Simulation summary

Compound & Symmetry & System & Method & V/N [Å3/atom] & measured \\
\hline
SnTlBr3 & R-3, rhombohedral & - & rVV10 & 38 & - \\
YCuOSe & P4/nmm & at 5 GPa & r2SCAN+rVV10 & 15 & - \\
defect chalcopyrite Ga2MgSe4 & - & - & GGA-PBEsol & 25 & - \\
PbInScBr6 & P312, trigonal & - & r²SCAN & 36 & - \\
chalcopyrite BeGeN2 & - & +0.8% biaxial strain in the (001) plane & GGA-PBEsol & 9 & - \\
Ga2IrSc & Cmcm, orthorhombic & +3% uniaxial strain along [010] & LDA & 16 & - \\
Cu2AgTa & P4/mmm, tetragonal & - & OFR2 & 14 & - \\
TiNbSe4 & P2/m & - & optB88-vdW & 23 & - \\
SnCdCuAgSeS3 & P1, triclinic & -3% biaxial strain in the (010) plane & HSE & 23 & - \\
NaSr2LaSe4 & P2/m & -1.5% biaxial strain in the (001) plane & GGA-PBEsol & 28 & - \\
ordered Cd0.75Hg0.25S & P-43m, cubic & - & PET-OMat-S (machine-learned potential) & 26 & - \\
chalcopyrite MgGeSb2 & - & - & HSE & 31 & - \\
MgCa2Si3 & R-3m, rhombohedral & - & r²SCAN & 20 & - \\
Ga6N2P3As & P3m1 & - & vdW-DF2 & 20 & - \\
Cu3Au-type InPt3 & - & +0.8% biaxial strain in the (111) plane & GGA-PBEsol & 16 & unstrained InPt3 (Pm-3m): volume 15.86 Å³/atom (diffraction) \\
Al2BiLaO6 & Imm2, orthorhombic & - & SevenNet-0 (machine-learned potential) & 11 & - \\
Cs2SrZnI2Br4 & I4/mmm & - & MACE-MPA-0 (machine-learned potential) & 40 & - \\
GaBAsSb & Pmm2, orthorhombic & - & PET-MAD-S 1.6 (machine-learned potential) & 20 & - \\
Al3AgNiPt & P4mm, tetragonal & - & r²SCAN & 14 & - \\
Pd3PtAg2S6 & P-3m1 & at 4 GPa & GGA-PBEsol & 17 & - \\
ordered Si0.5Ge0.5 & Pmma, orthorhombic & - & CHGNet 0.3.0 (machine-learned potential) & 22 & - \\
ZnScRbBr6 & P312, trigonal & - & r2SCAN+rVV10 & 33 & - \\
Ag4Ti2SeSTe4 & Cm & - & HSE & 29 & - \\
HgCa3F8 & Pm-3m, cubic & - & PET-MAD-S 1.6 (machine-learned potential) & 14 & - \\
ordered Cd0.2Zn0.8Se0.8Te0.2 & Imm2, orthorhombic & - & PET-OMat-S (machine-learned potential) & 26 & - \\
ordered FrCs0.5Rb0.5PtH2 & Amm2, orthorhombic & - & HISS & 27 & - \\
CaSc2SnO6 & R3 & - & MACE-MPA-0 (machine-learned potential) & 13 & - \\
Pd2AgIn4Sr & Immm, orthorhombic & - & HSE & 23 & - \\
CsF3 & R-3m, rhombohedral & - & PET-MAD-S 1.6 (machine-learned potential) & 19 & - \\
ordered Mg0.5Cd1.5Pd3Si & R3m, rhombohedral & - & PET-MAD-S 1.6 (machine-learned potential) & 16 & - \\
AuNaRb2O & P4/mmm, tetragonal & - & r²SCAN & 29 & - \\
CaPdAlGe & R3m & - & PET-MAD-S 1.6 (machine-learned potential) & 21 & - \\